First-principles data

crystal; space group; system; observed; functional; remark; result
BiAgAu2; P-6m2, #187; on the lattice of Au2AgSn; -; PBE+D3(BJ); -; "average DOS within approximately ±0.2 eV of the Fermi level 0.413 states/eV per atom; mean Fermi velocity ⟨vF⟩ 8.613 10⁵ m/s"
TaK2PO6; Fm-3m, #225; -; -; LDA; -; electron band mass 0.71 m_e
Ga2Al2P3As; Pm, #6; +0.8% uniaxial strain along [100]; -; PBE; -; mean atomic volume 21.9 Å3/atom
Li2PbGeTe4; I-4; -; -; PBE+D3(BJ); without LO-TO splitting; top zone-centre optical mode 360 cm-1
AlGaIn2O6; R3, #146; -; -; SevenNet-l3i5 (machine-learned potential); -; "shear modulus (VRH average) 77.21 GPa; VRH-averaged elastic modulus E 202.7 GPa; elastic stiffness constant C11 311.9 GPa; elastic stiffness constant C12 144.3 GPa; elastic stiffness constant C13 109.6 GPa; elastic stiffness constant C33 280.5 GPa"
Ni6AlSn2; P-62m; -; -; PBE; -; "ρ_calc 8.368 g cm⁻³; mean nearest-neighbour (NN) spacing 2.458 angstrom; cell length a 6.942 angstrom; unit-cell edge length c 2.931 angstrom; Al-site bond length averaged over the 9 nearest neighbours 2.428 angstrom"
MgZn2O3; Cm; -; -; PBE; -; "shortest bond length from Mg to its first coordination sphere 1.978 angstrom; longest center-to-vertex distance in the Mg coordination polyhedron 1.997 angstrom"
FeMoPBi; Pm, #6; -; -; PBE; -; mean atomic volume 17.0 Å3/atom
selenium; P3121, #152; -1.6% biaxial strain in the (0001) plane; unstrained Se (hexagonal, P3121): band gap = 1.74 eV (300 K); HSE06@PBE; -; theoretical band gap Eg 0.86 eV
ZrW3S3Se5; P3m1, #156; -; -; PBE+D3(BJ); -; "ρ_calc 7.896 g cm⁻³; mean nearest-neighbour (NN) spacing 2.509 angstrom; cell length a 3.318 angstrom; unit-cell edge length c 25.01 angstrom; Zr-site bond length averaged over the 6 nearest neighbours 2.575 angstrom"
ordered WGe0.5Si1.5; Cmmm, #65; -1% uniaxial strain along [100]; -; PBEsol; -; "average DOS within approximately ±0.4 eV of the Fermi level 0.165 states/eV per atom; E(ε) − E(0) 1.549 meV/atom; applied uniaxial stress (σ > 0 for tension) -3.741 GPa"
Sn3In2O6; I4/mmm; -; -; r2SCAN; -; electron band mass 0.36 m_e
Al2ScYN4; P2/m, #10; -; -; SevenNet-0 (machine-learned potential); -; bulk modulus B 227 GPa
Zr5CN4; R-3m, #166; -; -; PBE; -; mean atomic volume 12.3 Å3/atom
Al2Ta3Zr3C4; P3m1, #156; -; -; MACE-MPA-0 (machine-learned potential); -; "elastic stiffness constant C44 113.6 GPa; VRH Poisson's ratio 0.254; longitudinal acoustic velocity (polycrystalline average) 6.239 km s⁻¹; transverse elastic wave velocity in the polycrystal 3.584 km s⁻¹; Debye temperature from elastic constants 486.9 K"
ordered PbSe0.75Te0.25; R-3m, #166; -; -; PBE; -; theoretical direct gap Eg,dir 0.378 eV
Al3Ga2YN6; Cm, #8; -; -; PBE; -; theoretical band gap Eg 2.30 eV
BiAuMg; P4/nmm, #129; -; -; PBEsol; -; mean atomic volume 23.5 Å3/atom
ordered Ge0.5Si0.5C; P-4m2, #115; -1.5% biaxial strain in the (001) plane; -; GW (G0W0@LDA); -; theoretical band gap Eg 2.24 eV
K2O6BrCl; R3m; -; -; PBEsol; -; "cell length a 5.837 angstrom; unit-cell edge length c 17.05 angstrom; ρ_calc 2.868 g cm⁻³; mean nearest-neighbour (NN) spacing 1.840 angstrom; shortest bond length from Cl to its first coordination sphere 1.507 angstrom; longest center-to-vertex distance in the Cl coordination polyhedron 1.507 angstrom"
cadmium sulfide; Fm-3m, #225; on the lattice of MnS; unstrained CdS (hexagonal, P63mc): bulk modulus = 59 GPa (293 K, polycrystal average from single-crystal data); PET-OMat-S (machine-learned potential); -; bulk modulus B 249 GPa
tetragonal strontium stannate; I4/mcm, #140; at 7.5 GPa; SrSnO3 (Pnma) at ambient pressure: volume = 13.07 Å³/atom (diffraction); MACE-MPA-0 (machine-learned potential); -; mean atomic volume 13.1 Å3/atom
Zn2GeSiN4; P21, #4; -; -; PBEsol; -; "shortest bond length from Ge to its first coordination sphere 1.844 angstrom; longest center-to-vertex distance in the Ge coordination polyhedron 1.864 angstrom"
zinc-blende silicon carbide; -; -; hole mass = 0.45 m_e (3C); GLLB-SC; -; hole effective mass (harmonic mean over directions) 0.348 m_e
rutile titanium dioxide; -; -; band gap = 3.05 eV (rutile, 298 K); HSE06; -; theoretical band gap Eg 3.27 eV
praseodymium nitride; Fm-3m, #225; -; volume = 17.07 Å³/atom (diffraction); MACE-MPA-0 (machine-learned potential); -; mean atomic volume 17.7 Å3/atom
SnCdSeTe; R3m; -; -; PET-OMAD-S (machine-learned potential); -; bulk modulus B 52 GPa
ordered Sn0.25Si0.75C; Amm2, #38; +1.5% uniaxial strain along [001]; -; PBE; -; "cell length a 3.206 angstrom; b lattice parameter 6.431 angstrom; unit-cell edge length c 9.269 angstrom; ρ_calc 4.362 g cm⁻³; mean nearest-neighbour (NN) spacing 1.929 angstrom; shortest bond length from Si to its first coordination sphere 1.858 angstrom"
Si2CGe; P3m1, #156; +3% biaxial strain in the (0001) plane, other dimensions held; -; RPBE; -; average DOS within approximately ±0.4 eV of the Fermi level 0.150 states/eV per atom
Gd2Cu5Zn2; R-3m; -; -; PBE+U; -; mean atomic volume 16.6 Å3/atom
ordered Mg0.375Zn0.625Te; Pmm2, #25; Pmm2 order with 25% unlike pairs; -; HSE06@PBE; -; theoretical direct gap Eg,dir 2.303 eV
fluorite-type cobalt disilicide; -; +0.75% biaxial strain in the (001) plane; -; GFN1-xTB (tight binding); without LO-TO splitting; top zone-centre optical mode 333 cm-1